Calculated properties

- HfTaPt₄ [Cmmm, No. 65]: HSE06 theoretical energy gap 0.00 eV
- Au₂AsPO₈ [C2, No. 5]: SevenNet-0 (machine-learned potential) bulk modulus B0 25 GPa
- Mo₃TeS₂Se₃ [Cm, No. 8]: LDA hole effective mass mh* harmonically averaged over directions 0.935 m_0, ΔH_mix relative to MoSSe (Cm) and MoTeSe (Cm) 0.166 meV per atom
- Sc₃AlN₄ [Pm3̄m, No. 221], under 4 GPa: PBEsol (remark: without LO-TO splitting) highest optical phonon frequency at Γ 572 cm⁻¹
- strontium pyrotantalate (Sr₂Ta₂O₇) [C2/m, No. 12]: PBEsol mean atomic volume 17.6 A^3/atom; vs lab value: Sr2Ta2O7 (Cmc21): volume 13.84 Å³/atom (diffraction)
- BaSrS₂O₈ [R3̄, No. 148], under 10 GPa: PET-MAD-S 1.6+D3(BJ) (machine-learned potential) mean atomic volume 12.5 A^3/atom
- CuPt-ordered InAlP₂ [R3m, No. 160], (0001) biaxial strain, ε = -2%: HSE06 theoretical energy gap 1.84 eV; vs lab value: Al0.5In0.5P (alloy, F-43m): smallest direct gap 2.61 eV (film, 6e+17 carriers per cm³, p-type cladding layer in laser structure, photoreflectance)
- ScSbNi2O6 [R3], -1.5% biaxial strain in the (11-20) plane, other dimensions held: evGW0@r2SCAN (remark: not the ground state; doubtful: the step to a band edge, which was taken from another method's bands, may not hold here) theoretical energy gap 4.43 eV